DFT results

Q: What does PBE give for a (0 0 1)-oriented surface of AgTi2 (I4/mmm, No. 139) (12.1 Å thick)?
A: The work function is 3.9 eV.

Task: estimate the GFN1-xTB (tight binding) result for AlAsGaIn2P3 (Cm, No. 8).
Answer: transverse speed of sound in a polycrystal 2.459 km/s and elastic Debye temperature 285.2 K

Q: What does PBE give for AgCu5I6 (Pm)?
A: The shear modulus (Hill average) is 12.20 GPa and the Young's modulus (Hill average) is 32.85 GPa.

Q: What does PBEsol give for the (110) surface of NiPdSi (F-43m) (9.8 Å film)?
A: The density of states within about 0.2 eV of the Fermi level is 0.488 states/eV per atom.

In experiments on Ge (P63/mmc), a = 3.986, c = 6.577 Å (nanostructure, synchrotron X-ray diffraction).
Task: estimate the PBEsol result for hexagonal-diamond Ge (P63/mmc).
Answer: lattice constant a 3.998 Å and lattice constant c 6.593 Å

Task: estimate the PBEsol result for Ba2CaNb4O12Pb (I4/mmm, No. 139).
Answer: density of states within about 0.4 eV of the Fermi level 0.265 states/eV per atom, shear modulus (Hill average) 71.50 GPa, Young's modulus (Hill average) 190.5 GPa, highest zone-centre vibration of the computed cell 710.5 cm⁻¹, Poisson's ratio (Hill average) 0.332 and longitudinal speed of sound in a polycrystal 6.460 km/s

Task: estimate the PBE result for N2ScY (P4/mmm, No. 123) (remark: doubtful: the gap is so narrow that the bands may be crossed or inverted).
Answer: calculated band gap 0.1 eV

Task: estimate the optB88-vdW result for a neutral Se vacancy defect in HfSSe (P3m1, No. 156) (27-site supercell, all Δμ = 0 relative to the elemental phases) (remark: doubtful: it includes the strain energy of another functional's geometry).
Answer: formation energy 3.6 eV

Task: estimate the r2SCAN result for Zn at the B position in calcite-type gallium borate (1 out of 8).
Answer: net spin moment of the cell 1 μB and largest spin moment on one atom 0.190 μB

Q: What does r2SCAN give for Sn substituting for Sb (site 1 of 2) in PtGeSb2Te5 (P3m1) (25% Sn)?
A: The density of states within about 0.4 eV of the Fermi level is 0.470 states/eV per atom.

Measurements on GaTe (P63/mmc) find a smallest direct gap of 1.45 eV (film, optical transmission).
Task: estimate the LDA result for a 2D sheet of h-gallium telluride (1-layer-thick film).
Answer: calculated smallest direct gap 2.016 eV

Task: estimate the PBE result for a (0 1 0)-oriented surface of NNi3Ru (C2/m, No. 12) (8.9 Å thick).
Answer: work function 4.9 eV

Q: What does PET-OMat-S (machine-learned potential) give for a neutral Mo vacancy defect in CGaMo2 MAX phase (32-site supercell, all Δμ = 0 relative to the elemental phases)?
A: The formation energy is 1.2 eV.

Q: What does LDA give for a (0 0 1)-oriented surface of Co2Cu2Ni (Immm, No. 71) (18.6 Å thick) (remark: doubtful: it includes the strain energy of another functional's geometry)?
A: The surface energy is 3.9 J/m2.

Q: What does WC give for the (100) surface of HfNi2Si2 (I4/mmm) (3.7 Å film)?
A: The work function is 4.3 eV.

Q: What does r2SCAN give for a (1 0 0)-oriented surface of titanium monosilicide (Cmmm, No. 65) (7.2 Å thick)?
A: The density of states within about 0.2 eV of the Fermi level is 0.598 states/eV per atom.

Task: estimate the PBEsol result for the (001) surface of Ni3Al4 (C2/m) (4.6 Å film).
Answer: work function 4.4 eV

Q: What does MACE-MPA-0 (machine-learned potential) give for a (1 0 0)-oriented surface of CdK2Se4Si (I-4, No. 82) (3.8 Å thick)?
A: The surface energy is 0.3 J/m2.

Task: estimate the r2SCAN result for B at the Si position (site 6 of 9) in GeSi9 (Cm, No. 8) (3.7% B-doped).
Answer: lattice constant a 12.68 Å, lattice constant b 3.822 Å, lattice constant c 9.359 Å, mean distance from the doped site to its 4 nearest neighbours 2.069 Å and change in volume per atom -3.050 %

Q: What does r2SCAN give for Mn at the Ni position in CuAl2-type NiTa2 (1 out of 8)?
A: The substitution energy is 1.1 eV.

Task: estimate the PET-MAD-S 1.6 (machine-learned potential) result for a neutral Cu vacancy defect in AlCuGa (F-43m, No. 216) (24-site supercell, all Δμ = 0 relative to the elemental phases).
Answer: formation energy 1.2 eV

Q: What does PBEsol give for Al2GaInO6 (R3, No. 146)?
A: The bulk modulus is 179 GPa.

Q: What does WC give for Sb at the Se position in a sheet of HfSeTe (25% Sb-doped)?
A: The density of states within about 0.4 eV of the Fermi level is 0.275 states/eV per atom.

Q: What does HSEsol give for WMoSSe3 (P3m1)?
A: The calculated widest gap near the Fermi level is 1.189 eV and the calculated gap between filled and empty levels is 1.189 eV.

In the lab, CrSi (P213) shows a work function of 3.47 eV (298 K).
Task: estimate the LDA result for a (0 0 1)-oriented surface of chromium monosilicide (P213, No. 198) (9.2 Å thick) (remark: doubtful).
Answer: work function 4.6 eV

Q: What does PBE give for a (0 1 0)-oriented surface of gold(III) oxide (Fdd2, No. 43) (6.4 Å thick)?
A: The calculated smallest direct gap is 0.213 eV.

Q: What does PET-MAD-S 1.6 (machine-learned potential) give for AuInS3 (Cc, No. 9)?
A: The formation energy is -0.4 eV/atom.

Task: estimate the r2SCAN result for Ni substituting for Cr (site 1 of 2) in ZrTi2Cr2N5 (R3m) (1 in 8).
Answer: density of states within about 0.4 eV of the Fermi level 0.256 states/eV per atom, spin polarisation near the Fermi level -15.59 %, net spin moment of the cell 19.33 μB and largest spin moment on one atom 2.317 μB

Q: What does r2SCAN give for diruthenium phosphide (Fm-3m, No. 225)?
A: The density of states within about 0.2 eV of the Fermi level is 1.233 states/eV per atom and the mean Fermi velocity is 4.932 10⁵ m/s.

Task: estimate the PBEsol result for the (11-20) surface of TaNbN2 (P-6m2) (4.4 Å film).
Answer: density of states within about 0.2 eV of the Fermi level 0.727 states/eV per atom

Q: What does PBE give for the (010) surface of PdCuSn2 (Pnnm) (7.0 Å film) (remark: doubtful)?
A: The density of states within about 0.2 eV of the Fermi level is 0.444 states/eV per atom.

Q: What does PBEsol give for the (110) surface of Ba2YTaO6 (Fm-3m) (11.9 Å film)?
A: The surface energy is 1.4 J/m2.